With PBE, we obtain for WS3 in P6/mmm an average volume per atom of 28.0 Å^3/atom.
Calculations on Ca2SSe in P-6m2, No. 187 with PBE yield an average volume per atom of 30.4 Å^3/atom.
Calculations on Hf2CoPt3Si4 in P-4m2, No. 115 ((001) in-plane biaxial strain of +1.5%) with MACE-MPA-0 (machine-learned potential) yield an average volume per atom of 15.4 Å^3/atom.
With PBEsol, we obtain for SnSi4C5 in R3m, No. 160 ((0001) in-plane biaxial strain of -1.5%) an average volume per atom of 11.1 Å^3/atom.
With PET-OMat-S (machine-learned potential), we obtain for Li2AuGe in F-43m, No. 216 an average volume per atom of 15.3 Å^3/atom. Measurements on it find a volume of 14.68 Å³/atom (diffraction).
With PET-OMat-S (machine-learned potential), we obtain for Ti3W3Ru7 in R3m, No. 160 ((0001) in-plane biaxial strain of -1.2%) an average volume per atom of 15.1 Å^3/atom.
Calculations on stannite Cu2HgGeS4 with SevenNet-0+D3(BJ) (machine-learned potential) yield an average volume per atom of 19.7 Å^3/atom. When it is measured, the volume is 19.84 Å³/atom (diffraction).
With PW91, we obtain for Ge5Si3 in P3m1, No. 156 ([11-20] axis strained uniaxially by +1%) an average volume per atom of 22.7 Å^3/atom.
With PBE, we obtain for AuIn in Fm-3m, No. 225 an average volume per atom of 23.8 Å^3/atom.
Calculations on In5GaN6 in P3m1, No. 156 ((0001) in-plane biaxial strain of -1.5%) with GFN1-xTB (tight binding) yield an average volume per atom of 16.2 Å^3/atom.
With PET-MAD-S 1.6 (machine-learned potential), we obtain for hexagonal indium nitride an average volume per atom of 15.5 Å^3/atom. Measurements on it find a volume of 15.39 Å³/atom (diffraction).
Calculations on Sn5Si7 in P3m1, No. 156 with GFN1-xTB (tight binding) yield an average volume per atom of 26.2 Å^3/atom.
Calculations on Hf2FePt3 in R-3m, No. 166 with MACE-MPA-0 (machine-learned potential) yield an average volume per atom of 16.7 Å^3/atom.
With PBEsol, we obtain for Ga3PO7 in R3m, No. 160 an average volume per atom of 11.1 Å^3/atom. Experiment gives it a volume of 10.98 Å³/atom (293 K, diffraction).
With MACE-MPA-0 (machine-learned potential), we obtain for ZrHfSiO6 in P2221, No. 17 (P2221 ordering, 0% unlike pairs) an average volume per atom of 21.2 Å^3/atom.
With PET-MAD-S 1.6 (machine-learned potential), we obtain for YLuF6 in P2/m, No. 10 an average volume per atom of 14.2 Å^3/atom.
Calculations on Hg2STe in Cm, No. 8 with PBEsol yield an average volume per atom of 29.8 Å^3/atom.
Calculations on HfMo3N4 in Cmmm, No. 65 with SevenNet-0 (machine-learned potential) (remark: doubtful: it relaxed to a cell whose proportions differ from the given one's by over 8%) yield an average volume per atom of 10.3 Å^3/atom.
Calculations on Sc3AlO6 in R3, No. 146 with LDA yield an average volume per atom of 10.4 Å^3/atom.
Calculations on In2B3N5 in Fmm2, No. 42 with vdW-DF-cx yield an average volume per atom of 11.3 Å^3/atom.
With PBE, we obtain for MgIn3 in P4/mmm, No. 123 (initial space group P4/mmm) an average volume per atom of 25.7 Å^3/atom.
Calculations on cubic germanium selenide with r2SCAN yield an average volume per atom of 22.1 Å^3/atom. Experimentally, GeSe (Pnma) has a volume of 22.91 Å³/atom (diffraction).
Calculations on SnGe6Pb in Pm, No. 6 ((100) in-plane biaxial strain of -1%) with MACE-MPA-0 (machine-learned potential) yield an average volume per atom of 26.6 Å^3/atom.
Calculations on RuCoSi4 in R-3m, No. 166 with PBEsol yield an average volume per atom of 13.7 Å^3/atom.
Calculations on VTi3Si2Ge2 in Pmmm, No. 47 with PBE yield an average volume per atom of 15.1 Å^3/atom.
With PBE+U, we obtain for Ti2GeO6 in C2 an average volume per atom of 17.2 Å^3/atom.
Calculations on MgZn3O4 in P3m1, No. 156 ([0001] axis strained uniaxially by +1%) with PET-MAD-S 1.6 (machine-learned potential) yield an average volume per atom of 11.8 Å^3/atom.
With PBE, we obtain for In4NP2As in Amm2, No. 38 (at 8 GPa) an average volume per atom of 22.2 Å^3/atom.
With LDA, we obtain for GaAlSb2 in R3m (-1.5% uniaxial strain along [0001]) an average volume per atom of 27.8 Å^3/atom.
Calculations on VRuSi in F-43m, No. 216 with WC yield an average volume per atom of 15.2 Å^3/atom.
Calculations on Nb2CIn MAX phase in P63/mmc with PBEsol yield an average volume per atom of 15.4 Å^3/atom.
Calculations on Ti4AlN3 in P63/mmc (+1.5% uniaxial strain along [0001]) with PBEsol yield an average volume per atom of 11.2 Å^3/atom. In the lab, unstrained Ti4AlN3 (P63/mmc) shows a volume of 11.33 Å³/atom (diffraction).